| compound | symmetry | system | observed | method | remark | result |
|---|---|---|---|---|---|---|
| trigonal InGaSe2 | No. 164 | 2D slab, 2 layers | - | PBE+D3(BJ) | doubtful | ionization potential 5.77 eV |
| hexagonal Co3Si | No. 194 | (0001) facet, 3.9 Å film | - | PBEsol | - | specific surface energy 2.15 J m⁻² |
| D022 vanadium trialuminide | - | (100) facet, 3.8 Å film | - | PET-OMat-S (machine-learned potential) | - | specific surface energy 1.78 J m⁻² |
| CoAuSi2 | Pmn21 | (010) surface, 11.0 Å film | - | PBE | - | mean NN distance 2.342 Å; slab thickness d between the centres of the outermost atoms 9.522 Å; shortest interatomic distance 2.233 Å |
| BiTaS4 | P-6m2 | Sn substituting for Bi, 1 in 4 | - | optB88-vdW | doubtful: it includes the strain energy of another functional's geometry | substitutional energy -0.70 eV |
| hexagonal zirconium ruthenium phosphide | - | - | - | WC | - | density of states within about 0.4 eV of the Fermi energy 0.531 states/eV per atom |
| monoclinic Sc2GeHfO7 | No. 8 | (010) facet, 13.2 Å film | - | r²SCAN+rVV10 | doubtful: it includes the strain energy of another functional's geometry | specific surface energy 1.46 J m⁻² |
| monoclinic K3RbTa4O12 | No. 5 | - | - | PBEsol | - | V/N 15.9 Å^3/atom |
| PtSn | - | (10-10) surface slab, about 7 Å thick | - | PBEsol | - | work function φ 4.35 eV |
| PtNiCu2 | C2/m | (010) surface, 6.6 Å film | - | EAM (force field) | - | specific surface energy 2.37 J m⁻² |
| hexagonal TaInS2 | No. 187 | - | - | PBE | - | E_form -0.89 eV atom⁻¹ |
| rhombohedral graphite (carbon) | - | 2D slab, 2 layers | C (graphene, P63/mmc): work function 4.39 eV (monolayer, threshold X-PEEM) | rSCAN | - | work function φ 4.42 eV |
| monoclinic magnesium metagermanate | No. 12 | (001) facet, 5.9 Å film | - | MACE-MPA-0 (machine-learned potential) | - | specific surface energy 0.97 J m⁻² |
| CdCl2 | R-3m | - | band gap 6.4 eV (single crystal, near-normal-incidence reflectance) | PBE | - | calculated minimum direct band gap 3.630 eV |
| β-Si3N4 | P63/m | (0001) surface, 5.8 Å film | - | LDA | - | ionization potential 6.36 eV |
| cubic MnNiAlSi | No. 216 | (110) facet, 4.0 Å film | - | PBE | - | work function φ 4.60 eV |
| trigonal AgInAsCl | No. 156 | - | - | MACE-MPA-0 (machine-learned potential) | - | shear modulus (VRH average) 11.01 GPa; Young's modulus (Voigt–Reuss–Hill average) 30.04 GPa; elastic stiffness constant C11 51.77 GPa; elastic stiffness constant C12 26.60 GPa; elastic stiffness constant C13 26.30 GPa; elastic stiffness constant C33 73.38 GPa |
| rhombohedral In2SeS | No. 160 | 2D slab, 1 layer | - | HSE06@PBE | - | calculated minimum direct band gap 2.591 eV |
| rhombohedral Sc3InN4 | No. 166 | - | - | PBE | - | calculated bandgap 0.65 eV |
| h-MgO | P63/mmc | - | MgO (Fm-3m): volume 9.34 Å³/atom (296 K, diffraction) | rigid-ion Morse (force field) | - | V/N 11.3 Å^3/atom |
| Ti4NbAl2C3 | R3m | V substituting for Ti (site 3 of 4), 25% V | - | PBEsol | - | lattice parameter along the a axis 3.026 Å; length of lattice vector c 47.87 Å; mean dopant–neighbour distance over the 3 closest atoms 2.038 Å; volume change per atom -3.093 % |
| orthorhombic Mo2SeTe3 | No. 31 | - | - | vdW-DF-cx | doubtful: it includes the strain energy of another functional's geometry | E_form -0.36 eV atom⁻¹ |
| InGa3Te2Se2 | P3m1 | Hg substituting for Ga (site 2 of 3), 1 in 12 | - | PBE+D3(BJ) | doubtful: the moment doesn't fit the electron count, so bands are partly filled on this k-mesh | total spin magnetic moment of the cell 0.522 μ_B; highest spin moment of any atom 0.018 μ_B |
| rhombohedral Hf3TiC2N2 | No. 160 | Zr substitutional on Hf (ZrHf) (site 1 of 3), 8.33% Zr | - | r²SCAN | - | density of states within about 0.4 eV of the Fermi energy 0.260 states/eV per atom |